First-principles data

compound, symmetry, case, theory, remark, highest Γ-point phonon frequency [cm-1], measured
ZnSnGeO5, C2/c, -, SevenNet-l3i5 (machine-learned potential), without LO-TO splitting, 787, -
Co4PtCu, "P-6, no. 174", -, PET-OMat-S (machine-learned potential), without LO-TO splitting, 252, -
RbKZnSe, "F-43m, no. 216", -, r²SCAN, without LO-TO splitting, 111, -
Mg2InN, "R-3m, no. 166", -, PET-OMat-S (machine-learned potential), without LO-TO splitting, 474, -
InB4P4Sb, Imm2, -, MACE-MPA-0 (machine-learned potential), without LO-TO splitting, 523, -
SiO2, P21/c, -1.5% biaxial strain in the (100) plane, GGA-PBEsol, without LO-TO splitting, 1241, unstrained SiO2 (P42/mnm): highest zone-centre phonon 966.2 cm⁻¹ (Raman)
CaOsF6, "R-3m, no. 166", -, SevenNet-0 (machine-learned potential), without LO-TO splitting, 577, -
Ca2NiLi3Ga4, "P-4m2, no. 115", -, MACE-MPA-0 (machine-learned potential), without LO-TO splitting, 434, -
PuRu, "Pm-3m, no. 221", "+2.4% uniaxial strain along [110], other dimensions held", r²SCAN, doubtful; without LO-TO splitting, 126, -
SrMg5P4, "P-3m1, no. 164", -, MACE-MPA-0 (machine-learned potential), without LO-TO splitting, 321, -
C18H10Te4, P-1, at 1.5 GPa, r2SCAN+D3(BJ), without LO-TO splitting, 3230, -
ordered Pd2AgZn0.5Cd0.5, "P4/mmm, no. 123", -, PET-MAD-S 1.6 (machine-learned potential), without LO-TO splitting, 206, -
V4GaC2As, "P-6m2, no. 187", -, PET-OMat-S (machine-learned potential), without LO-TO splitting, 658, -
ordered Cs0.5Rb1.5PbSb2, "Amm2, no. 38", -, MACE-MPA-0 (machine-learned potential), without LO-TO splitting, 168, -
TiNiSi2, Pmmm, on the lattice of TiPtSi2, GGA-PBEsol, without LO-TO splitting, 367, -
Mn6Co7, R-3m, -, SevenNet-l3i5 (machine-learned potential), without LO-TO splitting, 481, -
Y3Ru4Sb, "R-3m, no. 166", -, SevenNet-0 (machine-learned potential), without LO-TO splitting, 171, -
Sr2PdAg, "Fm-3m, no. 225", -, MACE-MPA-0 (machine-learned potential), without LO-TO splitting, 114, -
ZrBi2Sb, "Cmc2_1, no. 36", -, GGA-PBEsol, without LO-TO splitting, 175, -
CaNi5AlGa, "Cmcm, no. 63", -, PET-OMat-S (machine-learned potential), without LO-TO splitting, 361, -
NbTiW4CN5, "Pm, no. 6", -, MACE-MPA-0 (machine-learned potential), without LO-TO splitting, 513, -
InScSe2, "P4/mmm, no. 123", -, GGA-PBEsol, without LO-TO splitting, 169, -
LiIn3P2Te2, "P-4m2, no. 115", -, N12, without LO-TO splitting, 355, -
CaPbTeO6, "P312, no. 149", -, GGA-PBEsol, without LO-TO splitting, 656, -
ordered Cs2RbSb0.5P0.5, "P-6m2, no. 187", -, GGA-PBEsol, without LO-TO splitting, 119, -
Cu4PtAl5, P4/mmm, -, r²SCAN, without LO-TO splitting, 376, -
CuC6F5, Cmcm, -, PET-MAD-S 1.6+D3(BJ) (machine-learned potential), without LO-TO splitting, 1618, -
ordered Ge0.5Sn0.5Zr3C3, "R3m, no. 160", -, MACE-MPA-0 (machine-learned potential), without LO-TO splitting, 611, -
Ir2As3N, "P2_1, no. 4", -, SevenNet-l3i5 (machine-learned potential), doubtful: it relaxed to a cell whose proportions differ from the given one's by over 8%; without LO-TO splitting, 481, -
MoPd12, "Im-3, no. 204", -, r²SCAN, without LO-TO splitting, 222, -
Au4AgGa, "Cmmm, no. 65", -, GGA-PBEsol, without LO-TO splitting, 176, -
PSb2Te4, "R-3m, no. 166", -, DFT-LDA, without LO-TO splitting, 200, -